First-principles data

We ran OFR2 on tetragonal CrCo2Ge [P4/mmm] (-0.8% biaxial strain in the (110) plane) and found that its computed band gap Eg is 0.0 eV.
When ZrS2 [P-6m2] is calculated with HSE06+D3(BJ), the computed band gap Eg is 0.9 eV. In the lab, ZrS2 (P-3m1) shows a band gap of 1.68 eV (n-type).
We ran DFT-LDA on orthorhombic scandium sesquiselenide (Sc2Se3) [Fddd] (-1.5% uniaxial strain along [001]) and found that its computed band gap Eg is 0.4 eV. Experiment gives unstrained Sc2Se3 (Fddd) a band gap of 2.13 eV.
When Sn2BiSbTe5 [P1] is calculated with HSE, the computed band gap Eg is 0.0 eV.
When L10 CoPt (+3% biaxial strain in the (001) plane) is calculated with GGA-PBEsol, the computed band gap Eg is 0.0 eV. In experiments on unstrained CoPt (phase not stated), the band gap is 0 eV (metallic, no gap).
We ran HSE06+D3(BJ) on CBr3F [Pnma] (at 4.5 GPa) and found that its computed band gap Eg is 4.6 eV.
We ran HSE on orthorhombic MgCd3O4 [Pmmm] and found that its computed band gap Eg is 1.3 eV.
When SrRu2O6 [P-31m] (-0.75% biaxial strain in the (11-20) plane) is calculated with r²SCAN, the computed band gap Eg is 0.0 eV. When unstrained SrRu2O6 (P-31m) is measured, the band gap is 0.4 eV (single crystal, 10 K, Ru L3 RIXS).
When cubic Lu3ScSb4 [Pm-3m] (-3% uniaxial strain along [111]) is calculated with HSE, the computed band gap Eg is 0.0 eV.
When tetragonal HfTiN2O [I4mm] is calculated with B3PW91, the computed band gap Eg is 2.5 eV.
When tetragonal carbon bisulfide (CS2) [P42/mnm] is calculated with HSE12, the computed band gap Eg is 4.4 eV.
We ran r²SCAN+D3(BJ) on BaV5O8 [P4/m] and found that its computed band gap Eg is 0.0 eV.
When orthorhombic SrBi2S4 [Cmcm] is calculated with HSE, the computed band gap Eg is 1.6 eV.
When Ta4Ir [I4/m] is calculated with r²SCAN, the computed band gap Eg is 0.0 eV.
We ran HSE on tetragonal Ga7NP6 [I-4m2] and found that its computed band gap Eg is 1.7 eV.
When orthorhombic Be3ZnTe3S [Ima2] is calculated with HSE12, the computed band gap Eg is 2.6 eV.